Simulation summary

MgTiN2 (R-3m)
functional: r2SCAN+rVV10
cell volume per atom: 9.7 Å³/atom

ordered Mg0.75Zn0.25O (Pmm2), at a pressure of 8 GPa
functional: PBEsol
cell volume per atom: 10.6 Å³/atom

HfPd (P21/m)
functional: r2SCAN
E_f: -0.69 eV atom⁻¹
experimental value: HfPd (Cmcm): formation enthalpy -134.8 kJ/mol, or -0.6986 eV/atom (high-temperature mixing calorimetry at 1400 K)

Mg2Pt5Cu (I4/mmm)
functional: r2SCAN+SOC
density of states within about 0.2 eV of the Fermi energy: 0.562 states/eV per atom

polar orthorhombic HfO2 (Pca21), [100]–[010] shear strain: +3.6%
functional: BEEF-vdW
strain energy per atom: 5.553 meV atom⁻¹
τ: 4.327 GPa

Pb8SSe6Te (Cmmm)
functional: HSE06
calculated smallest direct gap: 0.766 eV

zinc-blende BN, biaxially strained by +1% in the (111) plane
functional: PBEsol
strain energy per atom: 3.701 meV atom⁻¹
average in-plane normal stress (+ tensile, − compressive): 10.13 GPa

Ba3HfSn2O9 (P-3m1)
functional: LDA+U
cell volume per atom: 13.7 Å³/atom

Y3RhAl3Ge2 (P-62m)
functional: HSE06
remark: doubtful: it includes the strain energy of another functional's geometry
E_f: -1.03 eV atom⁻¹

In2GaAlSe4 (C2)
functional: LDA
remark: doubtful
conduction-band effective mass: 0.29 mₑ

BaPbF4 (P4/mmm)
functional: PBEsol
remark: doubtful
ε_s: 30.2

rutile RuO2, biaxially strained by +2% in the (110) plane
functional: HSE06
density of states within about 0.2 eV of the Fermi energy: 0.193 states/eV per atom

Ag3Al (Cmmm), in the Zn3Al lattice
functional: LDA (VWN)
remark: doubtful
Fermi velocity averaged over the Fermi surface: 9.719 10⁵ m/s

chalcopyrite AgInTe2, at a pressure of 2 GPa
functional: r2SCAN
cell volume per atom: 32.7 Å³/atom
experimental value: AgInTe2 (I-42d) at ambient pressure: volume 33.02 Å³/atom (diffraction)

CdAt2 (R-3m)
functional: rVV10
hole effective mass (harmonic mean over directions): 0.644 mₑ
shear modulus (VRH average): 8.49 GPa
E_VRH: 22.33 GPa
elastic tensor component C11: 39.16 GPa
elastic tensor component C12: 15.81 GPa

Ta2NbPtS8 (Pmm2)
functional: rVV10
density of states within about 0.4 eV of the Fermi energy: 0.567 states/eV per atom

CuF3 (C2/m)
functional: r2SCAN+rVV10
calculated electronic band gap: 1.63 eV

Cs3Au2I (Immm)
functional: PBEsol
B_0: 10 GPa

LaLuCu2O2Se2 (P4mm), in the LaLuCu2O2Te2 lattice
functional: HISS
calculated smallest direct gap: 2.077 eV

GaAlBP3 (P3m1)
functional: LDA
hole effective mass (harmonic mean over directions): 0.273 mₑ
shear modulus (VRH average): 60.77 GPa
E_VRH: 152.7 GPa
elastic tensor component C11: 179.2 GPa
elastic tensor component C12: 56.17 GPa

HfCuSi2 (P4/nmm), biaxially strained by +2.4% in the (001) plane
functional: PET-OMat-S (machine-learned potential)
strain energy per atom: 13.57 meV atom⁻¹
average in-plane normal stress (+ tensile, − compressive): 5.761 GPa

TiTaSi (P4/nmm)
functional: MS2
density of states within about 0.2 eV of the Fermi energy: 0.525 states/eV per atom

TaPdZn2 (P4/mmm)
functional: HSE06
Debye temperature from elastic constants: 295.5 K

Cd2Zn4S3Te3 (P3m1)
functional: HSE06
calculated electronic band gap: 0.80 eV